First-principles data

In the lab, BaAlF5 (P21) shows a volume of 13.47 Å³/atom (diffraction). At the r2SCAN+rVV10 level, γ-barium aluminum pentafluoride [P2_1, No. 4] shows an average volume per atom of 13.1 Å^3/atom.
At the HSE06, with r2SCAN's spin-orbit correction level, Ba7TiN6 [Pbcn, No. 60] shows a computed bandgap of the photodiode absorber of 2.07 eV.
According to MPB, on r2SCAN with the gap of HSE06, Ag2ZnIn2S5 [Cm, No. 8] (remark: the shortest wavelength that was tried) has a min. wavelength for anomalous dispersion (negative β_2) in a waveguide of 1107 nm.
At the Boltzmann equation in the hybrid HSE06 level, disilicon dinitride oxide [Cmc2_1, No. 36] shows an off-diagonal fraction κ_OD/κ_L at room temperature from phonon Boltzmann transport at the HSE06 level of 0.25 %, a κ_L,max/κ_L,min at room temperature (HSE06, BTE) of 1.29, a smallest principal value of the HSE06 BTE lattice thermal conductivity tensor at room temperature of 76.67 W/(m K), a HSE06 average phonon linewidth-to-frequency ratio at room temperature of 0.4 % and a directionally averaged HSE06 κ_L at room temperature of 91.41 W/(m K).